How well do first-principles methods describe rock-salt LiBr?

### Melting point
| source | value | notes |
|---|---|---|
| r2SCAN meta-GGA | 700.2 K | calculated |
| expt. | 825 K | cubic |

### Grüneisen parameter at 300 K
| source | value | notes |
|---|---|---|
| DFT-LDA | 1.875 | calculated |
| DFT (PBEsol) | 1.918 | calculated |
| PET-OMAD-S (machine-learned potential) | 1.738 | calculated |
| expt. | 1.7 | 298 K, thermal expansion |
| expt. | 1.88 | NaCl structure, 298 K, thermodynamic |
| expt. | 1.94 | NaCl structure, from thermal data |
| expt. | 1.834 | rock salt, 300 K |

### Young's modulus
| source | value | notes |
|---|---|---|
| DFT-LDA | 54.16 GPa | calculated |
| HSE06+D3 | 55.3 GPa | calculated |
| MACE-MPA-0 (machine-learned potential) | 39.84 GPa | calculated |
| DFT (PBE) | 40.11 GPa | calculated |
| r2SCAN meta-GGA | 46 GPa | calculated |
| HSE06 hybrid DFT | 42.3 GPa | calculated |
| r²SCANh | 45.2 GPa | calculated |
| DFT (PBEsol) | 47.04 GPa | calculated |
| PET-MAD-S 1.6 (machine-learned potential) | 45.73 GPa | calculated |
| optB88-vdW | 45.6 GPa | calculated |
| optB86b-vdW | 46.9 GPa | calculated |
| r²SCAN+rVV10 | 49 GPa | calculated |
| PBE0 | 42.6 GPa | calculated |
| BLYP | 30.9 GPa | calculated |
| expt. | 37.67 GPa | NaCl structure, polycrystal, 298 K, Voigt-Reuss-Hill average of single-crystal constants, from single-crystal elastic constants |

### Formation energy
| source | value | notes |
|---|---|---|
| DFT (PBEsol) | -1.675 eV/atom | calculated |
| PET-OMAD-S+D3(BJ) (machine-learned potential) | -1.797 eV/atom | calculated |
| vdW-DF3-opt2 | -1.605 eV/atom | calculated |
| DFT (PBE) | -1.546 eV/atom | calculated |
| DFT-LDA | -1.824 eV/atom | calculated |
| RPBE | -1.524 eV/atom | calculated |
| HSEsol | -1.699 eV/atom | calculated |
| rev-vdW-DF2 | -1.606 eV/atom | calculated |
| PBE0 | -1.686 eV/atom | calculated |
| r2SCAN meta-GGA | -1.736 eV/atom | calculated |
| revPBE+D3 | -1.636 eV/atom | calculated |
| r²SCAN0 | -1.811 eV/atom | calculated |
| BLYP | -1.627 eV/atom | calculated |
| PBE+D3(BJ) | -1.831 eV/atom | calculated |
| expt. | -83.9 kcal/mol, or -1.82 eV/atom | formation enthalpy, NaCl type, 298 K |

### Lattice constant a
| source | value | notes |
|---|---|---|
| MS2 | 5.432 Å | calculated |
| DFT (PBEsol) | 5.41 Å | calculated |
| optB86b-vdW | 5.453 Å | calculated |
| vdW-DF2 | 5.601 Å | calculated |
| DFT (PBE) | 5.511 Å | calculated |
| DFT-LDA | 5.311 Å | calculated |
| vdW-DF3-opt2 | 5.431 Å | calculated |
| BLYP | 5.62 Å | calculated |
| RPBE | 5.625 Å | calculated |
| r2SCAN meta-GGA | 5.48 Å | calculated |
| PBE0 | 5.481 Å | calculated |
| HSE06 hybrid DFT | 5.477 Å | calculated |
| AM05 | 5.473 Å | calculated |
| r²SCAN+D4 | 5.454 Å | calculated |
| expt. | 5.5 Å | rock-salt, powder X-ray diffraction |
| expt. | 5.501 Å | 300 K |
| expt. | 5.49 Å | NaCl structure, x-ray diffraction |
| expt. | 5.501 Å | NaCl structure, 299 K |

### Bulk modulus
| source | value | notes |
|---|---|---|
| r2SCAN meta-GGA | 28 GPa | calculated |
| PBE0 | 26.8 GPa | calculated |
| PBE+D3 | 30.9 GPa | calculated |
| RPBE | 22 GPa | calculated |
| PBEsol, Reuss's bound at 300 K, on the crystal relaxed again in that | 23.9 GPa | calculated |
| PET-OMAD-S+D3(BJ) (machine-learned potential) | 30.63 GPa | calculated |
| DFT (PBEsol) | 28.99 GPa | calculated |
| BEEF-vdW | 26.7 GPa | calculated |
| HSE06 hybrid DFT | 26.6 GPa | calculated |
| PET-MAD, Reuss's bound at 300 K, on a structure that the potential relaxed and DFT didn't | 24.3 GPa | calculated |
| HSE06+D3 | 32 GPa | calculated |
| DFT-LDA | 33.45 GPa | calculated |
| vdW-DF3-opt2 | 29 GPa | calculated |
| DFT (PBE) | 25.83 GPa | calculated |
| expt. | 23.8 GPa | - |
| expt. | 24.27 GPa | NaCl structure, Murnaghan fit to 45 kbar, piston displacement compression |
| expt. | 24.3 GPa | isothermal, static compression |
| expt. | 26.3 GPa | 4.2 K |